Calculated properties

Calculations on a 2D sheet of GaSe with r²SCAN yield an ionization potential of 6.1 eV.
With HSEsol, we obtain for a 2D sheet of PtSeTe (parallel bilayer, Te-on-Te stacking) (remark: doubtful: this k-mesh is coarse for a metal) a work function of 5.5 eV.
With PBE+D3(BJ), we obtain for a 2D sheet of HfTe2 (parallel bilayer, Te-on-Hf stacking) a lattice constant a of 3.888 Å, a mean distance to the nearest neighbour of 2.876 Å, a height between the outermost atoms of 10.45 Å and a spacing of the two layers' centres of 6.846 Å.
With PBE0@PBE, we obtain for MgGeO3 (space group Cm) a theoretical band gap of 2.8 eV. In the lab, MgGeO3 (Pbca) shows an optical gap of 5.68 eV (polycrystal, 295 K, diffuse reflectance).
Calculations on TaWSe4 (space group P-6m2, #187) with rev-vdW-DF2 yield an energy of formation of -0.7 eV per atom.
With HSE06+D3(BJ), we obtain for LaCeBr6 (space group P-6, #174) (remark: doubtful) a theoretical band gap of 3.9 eV.
With r²SCAN, we obtain for HfZrCN (space group P3m1, #156) a lattice constant a of 3.205 Å, a lattice constant c of 5.531 Å, a density of 9.981 g/cm³, a mean distance to the nearest neighbour of 2.296 Å and a mean distance from Zr to its 6 nearest neighbours of 2.323 Å.
With PET-OMat-S (machine-learned potential), we obtain for CdHgZn2Se2Te2 (space group Pm) (1 + 1 superlattice) a shear modulus (Hill average) of 17.90 GPa, a Young's modulus (Hill average) of 47.00 GPa, a Poisson's ratio (Hill average) of 0.313, a longitudinal speed of sound in a polycrystal of 3.322 km/s, a transverse speed of sound in a polycrystal of 1.734 km/s and an elastic Debye temperature of 186.2 K.